Calculated properties

1. B$_{2}$NP (R3m), under biaxial strain of +4.5% in the (10-10) plane, other dimensions fixed: PBE0 computed smallest direct gap 2.304 eV
2. Al$_{4}$In$_{2}$P$_{3}$As$_{3}$ (P3m1), -2% (0001) biaxial strain: PBE0 computed smallest direct gap 2.342 eV
3. MgSF (C2/m): PBEsol computed smallest direct gap 0.165 eV
4. LiGaSe$_{2}$ (lithium gallium selenide) (P-4m2): PBEsol+SOC computed smallest direct gap 1.146 eV; vs measured: LiGaSe2 (Pna21): band gap 3.57 eV
5. BaMgF$_{4}$ (barium magnesium fluoride) (Cmcm): RS-DDH computed smallest direct gap 12.02 eV; vs measured: BaMgF4 (Cmc21): optical gap 9.5 eV (absorption onset from transmission and excitation spectra)
6. Zn$_{3}$CaO$_{4}$ (R-3m): HSE06 computed smallest direct gap 3.373 eV
7. ZnMg$_{5}$O$_{6}$ (P2/m): r2SCAN computed smallest direct gap 4.618 eV
8. ordered Mg$_{0.25}$Hg$_{0.25}$Zn$_{0.5}$S (P3m1): HSE06 computed smallest direct gap 2.008 eV, hole mass (harmonic mean over directions) 0.520 m_e